First-principles data

Crystal  Space group  System  Functional  Remark  Result  experimental value
monoclinic P2Te2O7  No. 12  -  PBEsol  without LO-TO splitting  maximum zone-center phonon frequency (no LO-TO splitting) 772 cm⁻¹  -
chalcopyrite CuInSe2  -  -  r2SCAN  -  density ρ 5.679 g/cm3; mean nearest-neighbour (NN) spacing 2.473 angstrom; lattice parameter along the a axis 5.805 angstrom; lattice parameter c 11.67 angstrom; avg. distance from In to its 4 NNs 2.621 angstrom  density 5.77 g/cm³ (chalcopyrite), a = 5.782, c = 11.564 Å (chalcopyrite)
tetragonal Mg-Ta-Ru compound MgTaRu2  No. 123  -  HSE06  -  lowest zone-center optical phonon frequency (negative if imaginary) 112.0 cm⁻¹  -
tetragonal silver mercury gallium selenide (AgHg2GaSe4)  No. 121  -  BEEF-vdW  -  volume per atom 29 Å3/atom  -
orthorhombic Sr2Ru4Si3Ge  No. 38  -  vdW-DF2  -  DOS within ~0.4 eV of EF 0.457 states/eV per atom; ΔH_mix relative to SrRu2Ge2 (I4/mmm) and SrRu2Si2 (I4/mmm) -2.974 meV/atom  -
Ti2Ir3Al  P4/mmm  -  AM05  -  volume per atom 14 Å3/atom  -
trigonal Ca-Bi compound Ca3Bi2  No. 164  -  HSE06  doubtful: it relaxed to a cell whose proportions differ from the given one's by over 8%  volume per atom 36 Å3/atom  -
rhombohedral zirconium zinc nitride (Zr2ZnN)  No. 166  -  PET-MAD-S 1.6 (machine-learned potential)  -  lowest zone-center optical phonon frequency (negative if imaginary) 114.1 cm⁻¹  -
Zr3As4  I-43d  -  PBEsol  -  DOS within ~0.4 eV of EF 0.263 states/eV per atom; Voigt–Reuss–Hill shear modulus 69.90 GPa; E_Hill 177.1 GPa; single-crystal elastic constant C11 228.3 GPa; single-crystal elastic constant C12 75.85 GPa; single-crystal elastic constant C44 65.97 GPa  -
Li3AuCl4  R3m  -  vdW-DF2  -  volume per atom 23 Å3/atom  -
trigonal LiScSTe  No. 156  -  r2SCAN  without LO-TO splitting  maximum zone-center phonon frequency (no LO-TO splitting) 395 cm⁻¹  -
YRu2P2  I4/mmm  -  r2SCAN  without LO-TO splitting  maximum zone-center phonon frequency (no LO-TO splitting) 415 cm⁻¹  -
rhombohedral ordered Cs0.5K0.5Br  No. 166  -  BLYP+D3  -  single-crystal elastic constant C13 11.25 GPa; single-crystal elastic constant C33 22.29 GPa; single-crystal elastic constant C44 10.51 GPa; Voigt-Reuss-Hill Poisson ratio ν_VRH 0.282; polycrystalline longitudinal elastic wave velocity vl 2.787 km s⁻¹; transverse wave speed cT in a polycrystalline solid 1.536 km s⁻¹  -
tetragonal AgAuAlGaSe4  No. 82  -  r2SCAN  -  density ρ 6.070 g/cm3; mean nearest-neighbour (NN) spacing 2.464 angstrom; lattice parameter along the a axis 5.960 angstrom; lattice parameter c 11.05 angstrom; avg. distance from Ga to its 4 NNs 2.425 angstrom; avg. distance from Al to its 4 NNs 2.403 angstrom  -
orthorhombic InGaB2As4  No. 38  -  LDA  -  ΔHf 0.1 eV per atom  -
Ge2S3  R-3  -  r2SCAN+rVV10  -  volume per atom 21 Å3/atom  -
rhombohedral lithium aluminum tin oxide (LiAlSn2O6)  No. 146  -  N12  doubtful: it includes the strain energy of another functional's geometry  ΔHf -2.1 eV per atom  -
monoclinic Ca3PBrI2  No. 6  lattice parameters set to Cd3PBrI2 values  HISS+SOC  -  calculated E_gap 3.0 eV  -
rhombohedral chromium selenide (Cr2Se3)  No. 167  -  PBEsol  -  volume per atom 19 Å3/atom  Cr2Se3 (R-3): volume 19.49 Å³/atom (diffraction)
2H-BaNiO3  -  ε_biax = -1.5% in the (10-10) plane  MACE-MPA-0 (machine-learned potential)  -  volume per atom 13 Å3/atom  unstrained BaNiO3 (P63/mmc): volume 13.20 Å³/atom (diffraction)
MgSc2SnN4  I-42m  -  RS-DDH  -  calculated minimum direct band gap 3.878 eV  -
MgZnSe2  R3m  -3.6% biaxial strain in the (0001) plane  HSE06  -  calculated minimum direct band gap 2.802 eV  -
cubic Mg2Si  -  +2.4% strain along the [001] axis, no transverse cell relaxation  PBEsol  -  E_strained − E_unstrained 4.365 meV/atom; axial stress under uniaxial loading (tensile positive) 2.735 GPa  -
orthorhombic lead tin sulfide (Pb3SnS4)  No. 38  ε_biax = +0.8% in the (001) plane  r2SCAN  -  calculated E_gap 1.2 eV  -
tetragonal silver zinc aluminum sulfide (AgZn2AlS4)  No. 121  -  r2SCAN+D3(BJ)  -  ε∞ (isotropic average) 5.422; polarization-averaged long-wavelength refractive index 2.329; birefringence Δn (ne − no) -0.032  -
rhombohedral Ga3B4P7  No. 160  -  r2SCAN  without LO-TO splitting  maximum zone-center phonon frequency (no LO-TO splitting) 764 cm⁻¹  -
rhombohedral Ti-Co-Cu compound Ti2Co3Cu  No. 166  -  PBEsol  -  transverse wave speed cT in a polycrystalline solid 3.444 km s⁻¹; elastic Debye temperature θD 499.0 K  -
orthorhombic Y-Ag compound YAg  No. 63  -  BEEF-vdW  -  lowest zone-center optical phonon frequency (negative if imaginary) 77.44 cm⁻¹  -
tetragonal ordered Sc0.5Al0.5N  No. 129  pressurized to 3 GPa  HSE06  -  lowest zone-center optical phonon frequency (negative if imaginary) 141.1 cm⁻¹  -
tetragonal ordered AgBr0.75I0.25  No. 121  -  PET-OMat-S (machine-learned potential)  -  volume per atom 33 Å3/atom  -
tetragonal La-Hf-Rh compound LaHfRh2  No. 123  -  SG4  -  single-crystal elastic constant C13 105.8 GPa; single-crystal elastic constant C33 209.9 GPa; single-crystal elastic constant C44 24.35 GPa; Drude ħω_p (rms average over x, y and z) 4.653 eV; in-plane Drude plasma frequency 4.622 eV; Drude ħω_p (c-axis component) 4.716 eV  -
cubic zirconium manganese oxide (Zr3MnO)  No. 221  -  revTPSS  -  volume per atom 17 Å3/atom  -